Calculated properties

We ran r²SCAN on rhombohedral BaGe₇P₁₂ (R3̄) and found that its density is 3.87 g/cm³, its energy above competing phases is -25 meV/atom and its cohesive energy is 3.71 eV/atom.
We ran r2SCAN+rVV10 on MnGe2Se4 (Pnma) and found that its volume is 24.8 Å³ per atom.
When rhombohedral FeAlO₃ (R3c) is calculated with r²SCAN, the bulk modulus is 232 GPa.
We ran r²SCAN on half-Heusler TiNiSn and found that its shear modulus is 77 GPa and its Young's modulus is 194 GPa. In experiments on it, the shear modulus is 67.5 GPa (half-Heusler, isotropic polycrystal, printed as c44, RUS) and the Young's modulus is 171.6 GPa.
We ran r²SCAN on Sc2S3 (R-3c) and found that its shear modulus is 39 GPa and its Young's modulus is 102 GPa.
We ran r²SCAN on an orthorhombic AgMg₂AlSe₄(2 3 0) slab (Pmn2₁) and found that its surface energy is 0.42 J/m².
When InAlTe3 (Cc) is calculated with HSEsol, the theoretical least direct gap is 1.86 eV, the density is 5.24 g/cm³ and the energy above competing phases is 1 meV/atom.
We ran r²SCAN on a tetragonal TiCr₂Ni₉(1 1 8) slab (I4/mmm) and found that its surface energy is 2.47 J/m².
We ran PBEsol on orthorhombic MgCoGa (Imma) and found that its shear modulus is 67 GPa and its Young's modulus is 168 GPa.
We ran diffusion Monte Carlo on cohesion (with LDA's fixed nodes) on CaMgSiO₄ olivine and found that its cohesive energy by diffusion Monte Carlo is 6.04 eV per atom.
When hexagonal Ti₂PbC (P6₃/mmc) is calculated with r²SCAN, the shear modulus is 81 GPa and the Young's modulus is 201 GPa.
We ran HSE06 on PbNbF6 (C2/m) and found that its theoretical least direct gap is 2.31 eV.
We ran r²SCAN on Hf3Cu4Si2 (P-62m) and found that its formation energy is -0.53 eV per atom.
When VCr2C2 (Cmc21) (double counting: fixed, bands: r2scan, kelvin: 600) is calculated with r2SCAN+DMFT at 600 K with a fixed double counting, the magnetic ions' share of the states at the poorer edge of the gap by DMFT, taken as 0 if there is no gap or a wide band sets it is 0.00 %.
When cubic ScZr₆N₈ (Fm3̄m) is calculated with the RPA on the bulk modulus (on r2SCAN's orbitals), the bulk modulus by the RPA is 241 GPa.
When Sr2PtB10 (Pbam) is calculated with HSEsol, the magnetic moment is 0.00 μB per atom.